{"compound": "W₅Ag", "space_group": "Cmmm, orthorhombic", "system": "+2% biaxial strain in the (001) plane", "method": "MACE-MPA-0 (machine-learned potential)", "remark": "without LO-TO splitting", "ω_max(Γ) [cm-1]": 157}
{"compound": "ScSeF", "space_group": "C2/m, monoclinic", "system": "+0.75% biaxial strain in the (001) plane", "method": "MACE-MPA-0+D3(BJ) (machine-learned potential)", "remark": "without LO-TO splitting", "ω_max(Γ) [cm-1]": 351}
{"compound": "MgLaSn2", "space_group": "P4/mmm", "method": "optPBE-vdW", "remark": "without LO-TO splitting", "ω_max(Γ) [cm-1]": 176}
{"compound": "rhombohedral lanthanum aluminium oxide", "system": "-1.6% uniaxial strain along [0001]", "method": "DFT (PBEsol)", "remark": "without LO-TO splitting", "ω_max(Γ) [cm-1]": 760}
{"compound": "HgZn₃SeTe₃", "space_group": "Pmm2, orthorhombic", "system": "+3.38% shear strain between [100] and [010]", "method": "HSE06 hybrid DFT", "remark": "without LO-TO splitting", "ω_max(Γ) [cm-1]": 191}
{"compound": "Be₃CdSeTe₃", "space_group": "R3m, rhombohedral", "system": "on the lattice of Be3ZnSeTe3", "method": "r2SCAN meta-GGA", "remark": "without LO-TO splitting", "ω_max(Γ) [cm-1]": 570}
{"compound": "Hf₂Ti₃N₄", "space_group": "P-3m1, trigonal", "method": "SevenNet-0 (machine-learned potential)", "remark": "without LO-TO splitting", "ω_max(Γ) [cm-1]": 515}
{"compound": "MnNbPt₂", "space_group": "P4/mmm, tetragonal", "method": "r2SCAN meta-GGA", "remark": "without LO-TO splitting", "ω_max(Γ) [cm-1]": 214}
{"compound": "Y₂SiTe", "space_group": "P4/mmm, tetragonal", "method": "PET-OMAD-S (machine-learned potential)", "remark": "without LO-TO splitting", "ω_max(Γ) [cm-1]": 235}
{"compound": "IrPtGe₄", "space_group": "P4/mmm, tetragonal", "method": "MACE-MPA-0 (machine-learned potential)", "remark": "without LO-TO splitting", "ω_max(Γ) [cm-1]": 201}
{"compound": "rutile germanium(IV) oxide", "system": "+3% shear strain between [001] and [110]", "observed": "unstrained GeO2 (rutile-type, P42/mnm): highest zone-centre phonon 873 cm⁻¹ (300 K, micro-Raman spectroscopy)", "method": "rigid-ion Morse (force field)", "remark": "without LO-TO splitting", "ω_max(Γ) [cm-1]": 976}
{"compound": "Ta3W2V", "space_group": "P4/mmm", "method": "DFT (PBEsol)", "remark": "without LO-TO splitting", "ω_max(Γ) [cm-1]": 240}
{"compound": "Mg₂Sc₆O", "space_group": "Fm-3m, cubic", "method": "DFT-LDA", "remark": "without LO-TO splitting", "ω_max(Γ) [cm-1]": 413}
{"compound": "Cs₂TlCl₅", "space_group": "I4mm, tetragonal", "method": "r²SCAN+D4", "remark": "without LO-TO splitting", "ω_max(Γ) [cm-1]": 284}
{"compound": "AuSb", "space_group": "Cmcm, orthorhombic", "method": "PET-OMAD-S (machine-learned potential)", "remark": "doubtful: it relaxed to a cell whose proportions differ from the given one's by over 8%; without LO-TO splitting", "ω_max(Γ) [cm-1]": 165}
{"compound": "TaSi", "space_group": "Pnma, orthorhombic", "system": "+1% uniaxial strain along [001]", "method": "SevenNet-0 (machine-learned potential)", "remark": "without LO-TO splitting", "ω_max(Γ) [cm-1]": 378}
{"compound": "Fe₅Ge", "space_group": "Cmmm, orthorhombic", "method": "PET-OMat-S (machine-learned potential)", "remark": "without LO-TO splitting", "ω_max(Γ) [cm-1]": 294}
{"compound": "Cd₃SnSe₄", "space_group": "I-42m, tetragonal", "method": "DFT-LDA", "remark": "without LO-TO splitting", "ω_max(Γ) [cm-1]": 198}
{"compound": "CaPbS₂", "space_group": "C2/m, monoclinic", "method": "PET-OMAD-S (machine-learned potential)", "remark": "without LO-TO splitting", "ω_max(Γ) [cm-1]": 255}
{"compound": "Pb5SSe3Te", "space_group": "I4mm", "system": "-0.75% uniaxial strain along [001]", "method": "r2SCAN meta-GGA", "remark": "without LO-TO splitting", "ω_max(Γ) [cm-1]": 201}
{"compound": "ordered CdS₀.₆Te₀.₄", "space_group": "I-4m2, tetragonal", "system": "-1.5% uniaxial strain along [001]", "method": "DFT (PBEsol)", "remark": "without LO-TO splitting", "ω_max(Γ) [cm-1]": 270}
{"compound": "Sr₂AlTaO₆ (strontium aluminum tantalate)", "space_group": "C2/m, monoclinic", "method": "DFT (PBEsol)", "remark": "without LO-TO splitting", "ω_max(Γ) [cm-1]": 856}
{"compound": "Nb₃B₄", "space_group": "Immm, orthorhombic", "system": "+4.5% shear strain between [010] and [001]", "method": "DFT (PBEsol)", "remark": "without LO-TO splitting", "ω_max(Γ) [cm-1]": 762}
{"compound": "SrHfO₃ (strontium hafnium oxide)", "space_group": "R-3, rhombohedral", "system": "+2% biaxial strain in the (0001) plane", "method": "r2SCAN meta-GGA", "remark": "without LO-TO splitting", "ω_max(Γ) [cm-1]": 640}
{"compound": "AlBP₂", "space_group": "P3m1, trigonal", "system": "+1.5% uniaxial strain along [1-100]", "method": "DFT (PBEsol)", "remark": "without LO-TO splitting", "ω_max(Γ) [cm-1]": 693}
{"compound": "ScAgSe₂", "space_group": "P-42₁m, tetragonal", "method": "DFT (PBEsol)", "remark": "without LO-TO splitting", "ω_max(Γ) [cm-1]": 221}
{"compound": "Zn4GaAl", "space_group": "Pmmm", "method": "PET-OMat-S (machine-learned potential)", "remark": "without LO-TO splitting", "ω_max(Γ) [cm-1]": 262}
{"compound": "AgPb2Br5", "space_group": "C2/c", "system": "at 1.5 GPa", "method": "r2SCAN meta-GGA", "remark": "without LO-TO splitting", "ω_max(Γ) [cm-1]": 143}
{"compound": "B2NAs", "space_group": "P-4m2", "system": "-0.8% uniaxial strain along [001]", "method": "DFT (PBEsol)", "remark": "without LO-TO splitting", "ω_max(Γ) [cm-1]": 840}
{"compound": "Ca2AsPS6", "space_group": "R3", "method": "r²SCAN+D3(BJ)", "remark": "without LO-TO splitting", "ω_max(Γ) [cm-1]": 573}
{"compound": "ZnHg₄Se₄Te", "space_group": "I-4m2, tetragonal", "method": "MACE-MPA-0 (machine-learned potential)", "remark": "without LO-TO splitting", "ω_max(Γ) [cm-1]": 179}
{"compound": "Rb₂HgGeSe₄", "space_group": "I-42m, tetragonal", "system": "-0.5% biaxial strain in the (100) plane", "method": "r2SCAN meta-GGA", "remark": "without LO-TO splitting", "ω_max(Γ) [cm-1]": 269}